Calculated properties

Hf1 S2 Se4 Ti2 in No. 156, same cell size and shape as HfSn2S2Se4
functional: hybrid DFT (HSE06)
calculated electronic band gap: 0.74 eV

Mo1 Nb2 V1 in No. 225
functional: GW (G₀W₀@PBEsol)
calculated electronic band gap: 0.00 eV

Ba2AlTaO6 (barium aluminum tantalate) in No. 225
functional: HSE06+BSE
binding energy of the lowest zero-momentum exciton: 0.763 eV
589 nm refractive index with excitonic contributions included: 2.203

Au1 Cu1 Pt1 Ti1 in No. 119
functional: DFT (r2SCAN)
formation energy from the elements: -0.52 eV/atom

Ga1 N7 Sc6 in No. 139
functional: hybrid DFT (HSE06)
calculated direct band gap: 1.051 eV

Al1 Ir2 Si1 in No. 225
functional: hybrid DFT (HSE06)
formation energy from the elements: -0.68 eV/atom

3R-copper(I) gallium oxide
functional: DFT (LDA)
calculated direct band gap: 1.642 eV
expt.: CuGaO2 (Pna21): optical gap 1.47 eV (at an unstated temperature, by diffuse reflectance, on a powder)

ordered Hg0.25Zn0.75Te in No. 156
functional: PET-OMAD-S (machine-learned potential)
lowest q = 0 optical phonon frequency ν_opt (minus sign if imaginary): 21.60 cm⁻¹

LiAuH2 in R-3m, +3% uniaxial strain along [0001], other dimensions held
functional: B1WC
calculated direct band gap: 1.337 eV

TiO2 in C2/m
functional: vdW-DF-cx
calculated direct band gap: 2.579 eV
expt.: TiO2 (anatase, I41/amd): smallest direct gap 3.5 eV

ordered Mg0.4Cd0.6S in No. 160
functional: DFT (r2SCAN)
static dielectric constant: 7.8

Ba1 Pt1 Sn3 in No. 107
functional: LAK
volume: 28.5 Å3/atom